Computed values

formula & space group & system & experimental value & functional & remark & result \\
\hline
TiPH & F-43m, #216 & - & - & rVV10 & - & density of states N(E) averaged over approximately EF ± 0.2 eV 0.689 states/eV per atom; mean magnitude of the group velocity on the Fermi surface 2.370 10⁵ m/s \\
GaV4Ge & P4/mmm, #123 & +2% equibiaxial strain in (001), other strain components zero & - & r²SCAN & - & density of states N(E) averaged over approximately EF ± 0.2 eV 0.754 states/eV per atom; energy relative to the unstrained structure 13.82 meV/atom; average in-plane normal stress (+ tensile, − compressive) 7.674 GPa \\
PtV & P4/mmm, #123 & ε_biax = -1% in the (001) plane & - & r²SCAN-L & - & density of states N(E) averaged over approximately EF ± 0.2 eV 0.698 states/eV per atom; mean magnitude of the group velocity on the Fermi surface 4.566 10⁵ m/s; energy relative to the unstrained structure 4.823 meV/atom; average in-plane normal stress (+ tensile, − compressive) -5.231 GPa \\
MnCu4In & F-43m & +2% uniaxial strain along [110] & unstrained MnCu4In (P63mc): ordered moment 4.5 μB (for Mn, at 22 K, by neutron diffraction) & SCAN+rVV10 & - & density of states N(E) averaged over approximately EF ± 0.2 eV 0.312 states/eV per atom; degree of spin polarisation around EF 27.04 %; largest atomic spin magnetic moment 4.166 Bohr magnetons \\
Ta3TiCN3 & Pm & - & - & HSE & - & density of states N(E) averaged over approximately EF ± 0.2 eV 0.410 states/eV per atom \\
Ni3RuY4 & P4/mmm, #123 & - & - & rev-vdW-DF2 & - & density of states N(E) averaged over approximately EF ± 0.2 eV 0.553 states/eV per atom \\
AlAgZr & P-6m2, #187 & uniaxial [0001] strain of -0.75% & - & r²SCAN & - & density of states N(E) averaged over approximately EF ± 0.2 eV 0.595 states/eV per atom; mean magnitude of the group velocity on the Fermi surface 3.969 10⁵ m/s; energy relative to the unstrained structure 0.452 meV/atom; uniaxial stress (tension positive) -0.695 GPa \\
In3Ni2 & P-3m1, #164 & ε_biax = +2% in the (11-20) plane & - & HSE & - & density of states N(E) averaged over approximately EF ± 0.2 eV 0.277 states/eV per atom; average in-plane normal stress (+ tensile, − compressive) 3.222 GPa \\
Al6GaCuLa2 & P4mm, #99 & - & - & GGA-PBEsol & doubtful & density of states N(E) averaged over approximately EF ± 0.2 eV 0.388 states/eV per atom \\
CuSc2InN & P4/mmm & - & - & GGA-PBEsol & - & density of states N(E) averaged over approximately EF ± 0.2 eV 0.491 states/eV per atom; Hill-averaged shear modulus GH 68.71 GPa; aggregate Young's modulus Y (VRH) 172.6 GPa; elastic tensor component C11 231.4 GPa; elastic tensor component C12 56.22 GPa; elastic tensor component C13 84.58 GPa \\
Cu3Sc3SiGe2 & P-62m, #189 & - & - & DFT-LDA & - & density of states N(E) averaged over approximately EF ± 0.2 eV 0.177 states/eV per atom \\
ordered Ta0.5Nb0.5Al2 & F-43m, #216 & at the lattice parameters of ZrNbAl4 & - & SCAN & - & density of states N(E) averaged over approximately EF ± 0.2 eV 0.682 states/eV per atom \\
NbTa2GeSi5 & C2, #5 & - & - & r²SCAN & - & density of states N(E) averaged over approximately EF ± 0.2 eV 0.340 states/eV per atom \\
Al5IrTi2 & C222, #21 & - & - & WC & - & density of states N(E) averaged over approximately EF ± 0.2 eV 0.523 states/eV per atom \\
ordered Mg3Al0.5In0.5 & P4/mmm, #123 & - & - & DFT-LDA & - & density of states N(E) averaged over approximately EF ± 0.2 eV 0.426 states/eV per atom \\
Mn2B (dimanganese boride) & I4/mcm, #140 & ε_biax = +2% in the (100) plane & - & r²SCAN & - & density of states N(E) averaged over approximately EF ± 0.2 eV 0.847 states/eV per atom; energy relative to the unstrained structure 12.73 meV/atom; average in-plane normal stress (+ tensile, − compressive) 11.54 GPa \\
Sn2AgNi2Pd & Cmmm, #65 & ε_biax = +0.8% in the (100) plane & - & r²SCAN & - & density of states N(E) averaged over approximately EF ± 0.2 eV 0.493 states/eV per atom; energy relative to the unstrained structure 1.015 meV/atom; average in-plane normal stress (+ tensile, − compressive) 1.135 GPa \\
SnCuIn & F-43m, #216 & - & - & GGA-PBEsol & - & density of states N(E) averaged over approximately EF ± 0.2 eV 0.367 states/eV per atom; mean magnitude of the group velocity on the Fermi surface 11.53 10⁵ m/s; Hill-averaged shear modulus GH 25.11 GPa; aggregate Young's modulus Y (VRH) 67.56 GPa; elastic tensor component C11 113.1 GPa; elastic tensor component C12 52.55 GPa \\
NiYAs & P63mc, #186 & at the lattice parameters of YPdAs & - & GGA-PBEsol & - & density of states N(E) averaged over approximately EF ± 0.2 eV 0.429 states/eV per atom \\
AgPd2As & Fm-3m, #225 & - & - & r²SCAN & - & density of states N(E) averaged over approximately EF ± 0.2 eV 0.381 states/eV per atom; mean magnitude of the group velocity on the Fermi surface 7.142 10⁵ m/s; Drude plasma energy ħω_p averaged over directions 5.777 eV; ρ × λ (directional average) 10.78 10⁻¹⁶ Ω m² \\
AuRbCsF6 & Cm, #8 & ε_biax = +2% in the (010) plane & - & r²SCAN+SOC & doubtful: the average over energy may be far from the value at the Fermi level itself, and can even change the other way & density of states N(E) averaged over approximately EF ± 0.2 eV 0.603 states/eV per atom \\
V4NbGe4 & I4/m & - & - & r²SCAN+SOC & - & density of states N(E) averaged over approximately EF ± 0.2 eV 0.726 states/eV per atom \\
ZnBa4 & I4/m, #87 & - & - & r²SCAN & - & density of states N(E) averaged over approximately EF ± 0.2 eV 1.140 states/eV per atom \\
B4NP2Sb & P3m1, #156 & - & - & MS-PBEl & - & density of states N(E) averaged over approximately EF ± 0.2 eV 0.109 states/eV per atom \\